Calculated properties

| Formula | Space group | System | observed | Theory | Remark | Result |
|---|---|---|---|---|---|---|
| NaCl-type InTe | - | - | - | r2SCAN | without LO-TO splitting | top optical phonon 82 cm⁻¹ |
| Si3C2Ge | Imm2 | - | - | LDA | - | density of states within about 0.2 eV of the Fermi level 0.133 states/eV per atom |
| Hf3ZrO8 | Amm2 | - | - | LDA | - | mean electron mass 0.82 electron masses |
| Hf2Ti3CN4 | R3m | +2.25% shear strain between [0001] and [1-100] | - | SevenNet-l3i5 (machine-learned potential) | - | energy relative to the unstrained cell 2.663 meV/atom; shear stress 3.586 GPa |
| HfTaAlC | P-3m1 | P-3m1 order with 0% unlike pairs | - | r2SCAN | - | volume 15.3 Å³ per atom |
| MoN | P63/mmc | - | MoN (P63mc): volume = 10.01 Å³/atom (diffraction) | PBEsol | - | volume 9.8 Å³ per atom |
| PtNiCu4Ga4 | P4mm | - | - | PW91 | doubtful: the k-mesh, or the interpolation on it, may be too coarse | density of states within about 0.2 eV of the Fermi level 0.446 states/eV per atom |
| CoNi3Si8 | P4/mmm | +3.38% shear strain between [110] and [001] | - | PET-OMat-S (machine-learned potential) | - | energy relative to the unstrained cell 2.853 meV/atom; shear stress 2.030 GPa |
| Pb2HfTiO6 | P4/mmm | at 5 GPa | - | PBEsol | - | lattice constant a 4.000 Å; lattice constant c 7.918 Å; density 9.656 g/cm³; mean distance to the nearest neighbour 2.120 Å; shortest distance from O to its first shell of neighbours 1.898 Å; longest distance from O to its first shell of neighbours 2.061 Å |
| B2 YZn | Pm-3m | - | volume = 22.90 Å³/atom (diffraction) | PBEsol | - | volume 21.8 Å³ per atom |
| Cd5HgS2Se4 | P3m1 | +2.4% biaxial strain in the (0001) plane, other dimensions held | - | LDA | - | energy relative to the unstrained cell 11.98 meV/atom; mean in-plane stress, positive in tension 2.916 GPa |
| ThRu2Ge2 | I4/mmm | - | - | r2SCAN | - | density 10.55 g/cm³; mean distance to the nearest neighbour 2.611 Å; lattice constant a 4.287 Å; lattice constant c 9.920 Å; mean distance from the Ru site to its 4 nearest neighbours 2.444 Å |
| Hf4VC5 | R-3m | on the lattice of Ta4VC5 | - | optB88-vdW | - | density of states within about 0.2 eV of the Fermi level 0.270 states/eV per atom |
| ScBi2FeO6 | R3 | +2.4% biaxial strain in the (0001) plane, other dimensions held | - | PET-OMat-S (machine-learned potential) | - | energy relative to the unstrained cell 13.49 meV/atom; mean in-plane stress, positive in tension 6.147 GPa |
| Al4SbAs3 | P-43m | - | - | GFN1-xTB (tight binding) | - | volume 22.6 Å³ per atom |
| rock-salt BaSe | - | at 1.5 GPa | BaSe (Fm-3m) at ambient pressure: highest zone-centre phonon = 100 cm⁻¹ (infrared reflection TO mode) | PBEsol | without LO-TO splitting | top optical phonon 118 cm⁻¹ |